Simulation summary

Q: What does rVV10 give for SnO (space group Cmc21)?
A: The lattice parameter a is 4.620 Å, the b is 5.314 Å, the c-axis length is 12.23 Å, the ρ is 5.958 g/cm3 and the nearest-neighbor distance averaged over all atoms is 2.183 Å.
Experiment gives SnO (Cmc21) a = 5, b = 5.72, c = 11.12 Å (diffraction, on the paper's own axes). Experiment gives SnO (tetragonal, P4/nmm) a density of 6.446 g/cm³.

Q: What does r²SCAN+rVV10 give for hexagonal La5Pb3Zn (space group P6_3/mcm, #193)?
A: The average DOS within approximately ±0.4 eV of the Fermi level is 1.017 states/eV per atom.

Q: What does rSCAN give for Rb2AuBr7 (space group I4/mmm) (remark: doubtful: it includes the strain energy of another functional's geometry)?
A: The heat of formation is -1.0 eV/atom.

Q: What does MACE-MPA-0 (machine-learned potential) give for YHfGe (space group P4/nmm)?
A: The heat of formation is -0.7 eV/atom.

Q: What does r²SCAN give for rhombohedral B4Ca2GaIn3O14 (space group R3, #146)?
A: The electron effective mass m* is 0.66 mₑ.

Task: estimate the rev-vdW-DF2 result for trigonal PtS10Sn4 (space group P-3m1, #164).
Answer: heat of formation -0.5 eV/atom

Task: estimate the r²SCAN+D3(BJ) result for trigonal Cr2S3Se (space group P3m1, #156) (under biaxial strain of +1% in the (0001) plane, other dimensions fixed).
Answer: ΔE vs. the undeformed cell 2.623 meV atom⁻¹ and avg. in-plane stress (+ = tension) 2.518 GPa

Q: What does DD-r²SCANH give for C4Br4S3 (space group P-1) (at 1 GPa)?
A: The computed Eg^dir is 3.431 eV.

Task: estimate the r²SCAN+rVV10 result for rhombohedral GeS3Se3Sn2 (space group R3, #146) (remark: doubtful).
Answer: hole conductivity effective mass (directional harmonic mean) 0.593 mₑ

Q: What does r²SCAN+D3(BJ) give for triclinic C6H5BrN2 (space group P-1, #2)?
A: The V/N is 12 A^3/atom.

Task: estimate the r²SCAN+rVV10 result for La2RhIn4Pb2 (space group I4/mmm) (on the lattice of La2RhIn4Ge2).
Answer: average DOS within approximately ±0.2 eV of the Fermi level 0.339 states/eV per atom

Q: What does HSE06+D3 give for RnF3 (space group P21/c) (on the lattice of XeF3)?
A: The nearest-neighbor distance averaged over all atoms is 2.036 Å and the average Rn-site bond length (first coordination sphere) is 2.034 Å.

Q: What does r²SCANh give for triclinic C18H14O2Se2 (space group P-1, #2) (in the unit cell of C18H14O2S2)?
A: The computed band gap is 1.4 eV.

Q: What does HSE give for monoclinic AuPd3Ta4 (space group Pm, #6) (-0.5% (100) biaxial strain)?
A: The V/N is 17 A^3/atom.

Q: What does PET-OMat-S (machine-learned potential) give for orthorhombic AuPdV (space group Pmmm, #47) (uniaxial [001] strain of +2%)?
A: The ΔE vs. the undeformed cell is 3.063 meV atom⁻¹ and the σ (uniaxial, tension positive) is 3.098 GPa.

Task: estimate the HSE06+D3 result for triclinic C7H7BrN2S (space group P-1, #2) (under 1 GPa pressure).
Answer: longest center-to-vertex distance in the Br coordination polyhedron 1.885 Å and ΔV/V -7.502 %

Q: What does r²SCAN give for Cs3KAg2As2 (space group Pm) (on the lattice of Cs3KAg2P2)?
A: The compression modulus is 24 GPa.

Q: What does rSCAN give for rhombohedral CSiTiW (space group R3m, #160) (-2.4% (0001) biaxial strain)?
A: The average DOS within approximately ±0.2 eV of the Fermi level is 0.772 states/eV per atom and the Fermi velocity averaged over the Fermi surface is 3.951 10⁵ m/s.

Task: estimate the HSE result for DyAgCu4 (space group F-43m) (+1% biaxial strain in the (111) plane).
Answer: computed band gap 0.0 eV

Task: estimate the SCAN+rVV10 result for monoclinic HfPtSe6Zr (space group Cm, #8) (remark: doubtful: it includes the strain energy of another functional's geometry).
Answer: heat of formation -1.1 eV/atom

Q: What does CHGNet 0.3.0 (machine-learned potential) give for trigonal Ba2CoO2S2Zn (space group P3m1, #156)?
A: The V/N is 22 A^3/atom.

Task: estimate the r²SCAN result for MnCo2B4 (space group Immm).
Answer: compression modulus 270 GPa

Task: estimate the MACE-MPA-0 (machine-learned potential) result for tetragonal Al2Cu2Ru (space group I4/mmm, #139) (remark: without LO-TO splitting).
Answer: top zone-centre optical mode 336 1/cm

Q: What does r²SCAN give for tetragonal HfSbY (space group P4/nmm, #129)?
A: The single-crystal elastic constant C33 is 167.9 GPa, the single-crystal elastic constant C44 is 47.34 GPa, the Voigt-Reuss-Hill Poisson ratio ν_VRH is 0.282, the longitudinal sound velocity vl (polycrystalline) is 4.229 km s⁻¹, the transverse elastic wave velocity in the polycrystal is 2.329 km s⁻¹ and the θD from elastic constants is 264.3 K.